Calculated properties

crystal; symmetry; system; functional; remark; result; experimental value
YGaF₆; Fm3̄m, #225; -; HISS; -; "theoretical maximum gap around the Fermi energy 10.23 eV; theoretical occupied-unoccupied gap 10.23 eV"; -
Cd₂HgZn₃S₆; Pm, #6; Cl substituting for S (ClS) (site 4 of 6), x_Cl = 16.7%; WC; -; "theoretical maximum gap around the Fermi energy 0.670 eV; theoretical occupied-unoccupied gap 0.000 eV"; -
SbAsTe₃; Pnma, #62; -; vdW-DF; -; "theoretical maximum gap around the Fermi energy 0.527 eV; theoretical occupied-unoccupied gap 0.527 eV"; -
TeO₂; C2/c, #15; vanadium substituting for Te, site fraction 1/8; MN15; -; "theoretical maximum gap around the Fermi energy 4.972 eV; theoretical occupied-unoccupied gap 4.972 eV; M_tot per cell 1 μB; largest local magnetic moment (spin contribution) 0.986 μB"; undoped TeO2 (α, P41212): optical gap = 3.75 eV
Mg₃ZnO₄; P4̄3m, #215; P substituting for O (PO), site fraction 1/16; RS-DDH; doubtful: the run may have ended in a false, metastable or unconverged electronic or spin state; "theoretical maximum gap around the Fermi energy 1.977 eV; theoretical occupied-unoccupied gap 0.000 eV; largest local magnetic moment (spin contribution) 0.352 μB"; -
InGa₇P₇As; Cm, #8; neutral P-on-Ga antisite defect (PGa) (site 3 of 4), calculated in a cell of 32 atoms; HSE03; -; "theoretical maximum gap around the Fermi energy 0.893 eV; theoretical occupied-unoccupied gap 0.600 eV"; -
stannite Cu2ZnGeS4; I-42m; V substituting for Ge, 1 in 4; DD-PBE0; doubtful; theoretical maximum gap around the Fermi energy 0.953 eV; undoped Cu2ZnGeS4 (stannite, I-42m): band gap = 2.25 eV (300 K, direct)
Al4CO4; Cmc21; Re substituting for Al (site 3 of 3), 1 in 16; M06-SX; -; "theoretical maximum gap around the Fermi energy 2.111 eV; theoretical occupied-unoccupied gap 2.111 eV; M_tot per cell 2 μB; largest local magnetic moment (spin contribution) 1.631 μB"; -
Hf₃Zr₂S₉Se; P3m1, #156; neutral native Se interstitial (Seᵢ), calculated in a cell of 45 atoms; HSE06+D3(BJ); -; "theoretical maximum gap around the Fermi energy 0.944 eV; theoretical occupied-unoccupied gap 0.944 eV"; -
Zn2SiO4; I-42d; Ge substituting for Zn, 1 in 8; DFT (r2SCAN); -; "theoretical maximum gap around the Fermi energy 2.262 eV; theoretical occupied-unoccupied gap 2.262 eV"; undoped Zn2SiO4 (willemite, R-3): band gap = 5.4 eV
Sc₅AlN₆; P3̄m1, #164; Y substituting for Sc (YSc) (site 3 of 3), site fraction 1/20; r²SCAN+D3(BJ); -; "theoretical maximum gap around the Fermi energy 0.461 eV; theoretical occupied-unoccupied gap 0.461 eV"; -
Sr2SbSnAs; P-1; neutral Sb vacancy, 30-atom cell; r²SCAN+SOC; -; "theoretical maximum gap around the Fermi energy 0.290 eV; theoretical occupied-unoccupied gap 0.000 eV"; -
chalcopyrite CuAlS₂; I4̄2d, #122; Hg substituting for Cu (HgCu), x_Hg = 6.25%; hybrid DFT (HSE06); -; "theoretical maximum gap around the Fermi energy 1.823 eV; theoretical occupied-unoccupied gap 0.634 eV; M_tot per cell 1 μB; largest local magnetic moment (spin contribution) 0.291 μB"; undoped CuAlS2 (chalcopyrite, I-42d): band gap = 3.5 eV (direct)
Na₂CdSnBr₆; R3, #146; Pb substituting for Sn (PbSn), site fraction 1/4; hybrid DFT (HSE06); -; "theoretical maximum gap around the Fermi energy 2.998 eV; theoretical occupied-unoccupied gap 2.998 eV"; -
melilite-type Ba₂FeGe₂O₇; -; neutral vacancy on the O sublattice (VO) (next to 1 Ge), calculated in a cell of 48 atoms; HISS; doubtful; theoretical maximum gap around the Fermi energy 3.413 eV; -
Se₂S; P2₁, #4; As substituting for Se (AsSe) (site 2 of 2), site fraction 1/24; PBE0; doubtful; theoretical maximum gap around the Fermi energy 1.934 eV; -
K₃InCl₆; R3̄, #148; neutral Cu interstitial defect (Cuᵢ), calculated in a cell of 30 atoms; r²SCAN+rVV10; -; "theoretical maximum gap around the Fermi energy 1.658 eV; theoretical occupied-unoccupied gap 0.586 eV"; -
rock-salt CdS; Fm-3m; -; r²SCAN0; -; "theoretical maximum gap around the Fermi energy 2.230 eV; theoretical occupied-unoccupied gap 2.230 eV"; CdS (phase not stated): band gap = 2.42 eV (direct, bulk)
K₄BaU₃O₁₂; Im3̄m, #229; vanadium substituting for U, site fraction 1/6; hybrid DFT (HSE06); -; "theoretical maximum gap around the Fermi energy 2.360 eV; theoretical occupied-unoccupied gap 0.000 eV; M_tot per cell 1 μB; largest local magnetic moment (spin contribution) 0.173 μB"; -
MnHgC₄N₄Se₄; I4̄, #82; Si substituting for C (SiC), site fraction 1/8; hybrid DFT (HSE06); doubtful; theoretical maximum gap around the Fermi energy 1.782 eV; -
cooperite (PtS); -; Be substituting for Pt (BePt), site fraction 1/16; RS-DDH; -; "theoretical maximum gap around the Fermi energy 1.102 eV; theoretical occupied-unoccupied gap 1.102 eV"; undoped PtS (P42/mmc): band gap = 0.64 eV (thermal gap)
Co₂TeO₃Cl₂; -; Se substituting for O (SeO) (site 2 of 2) in a sheet, site fraction 1/12; hybrid DFT (HSE06); -; "theoretical maximum gap around the Fermi energy 2.649 eV; theoretical occupied-unoccupied gap 2.649 eV; M_tot per cell 24 μB; largest local magnetic moment (spin contribution) 2.692 μB"; -
GaS; R3̄m, #166; Hf substituting for Ga (HfGa), site fraction 1/14; DFT (LDA); -; "theoretical maximum gap around the Fermi energy 0.745 eV; theoretical occupied-unoccupied gap 0.000 eV"; GaS (3-layer polytype, R-3m): band gap = 2.55 eV (film, room-temperature photoluminescence)
Li₂Ba₂SbBi; P6̄m2, #187; Ni substituting for Li (NiLi) (next to 3 Bi), site fraction 1/8; hybrid DFT (HSE06); doubtful; theoretical maximum gap around the Fermi energy 0.614 eV; -
SrMn₂F₆; C2/m, #12; Au substituting for Mn (AuMn), site fraction 1/8; r²SCAN+rVV10; not the ground state; "theoretical maximum gap around the Fermi energy 1.944 eV; theoretical occupied-unoccupied gap 0.000 eV"; -
1T-PtS2; P-3m1; Ta substituting for Pt, 1 in 9; hybrid DFT (HSE06); -; "theoretical maximum gap around the Fermi energy 0.765 eV; theoretical occupied-unoccupied gap 0.463 eV; M_tot per cell 1 μB; largest local magnetic moment (spin contribution) 0.477 μB"; undoped PtS2 (P-3m1): band gap = 0.95 eV (layer-type structure)
RbLi₂BiCl₆; R3̄, #148; Si substituting for Bi (SiBi), site fraction 1/4; hybrid DFT (HSE06); -; "theoretical maximum gap around the Fermi energy 2.438 eV; theoretical occupied-unoccupied gap 1.169 eV; M_tot per cell 1 μB; largest local magnetic moment (spin contribution) 0.355 μB"; -
tetragonal WO₃; P4/nmm, #129; Fe substituting for W (FeW), x_Fe = 12.5%; DD-RSH-CAM; doubtful: the moment doesn't fit the electron count, so bands are partly filled on this k-mesh; "theoretical maximum gap around the Fermi energy 1.192 eV; theoretical occupied-unoccupied gap 0.000 eV; M_tot per cell 3.5 μB; largest local magnetic moment (spin contribution) 1.636 μB"; undoped WO3 (P21/c): band gap = 2.76 eV
Na₂IrF₆; P3̄1m, #162; -; TM; -; "theoretical maximum gap around the Fermi energy 2.366 eV; theoretical occupied-unoccupied gap 0.087 eV"; -
Mg2MnO3; Immm; -; r²SCAN+rVV10; -; "theoretical maximum gap around the Fermi energy 2.406 eV; theoretical occupied-unoccupied gap 2.406 eV"; -
CaGa₄O₇; C2/c, #15; P substituting for Ga (PGa) (site 2 of 2), site fraction 1/8; hybrid DFT (HSE06); -; "theoretical maximum gap around the Fermi energy 3.177 eV; theoretical occupied-unoccupied gap 3.177 eV"; -
In₂Al₃P₂As₃; Cm, #8; -; EV93; -; "theoretical maximum gap around the Fermi energy 1.787 eV; theoretical occupied-unoccupied gap 1.787 eV"; -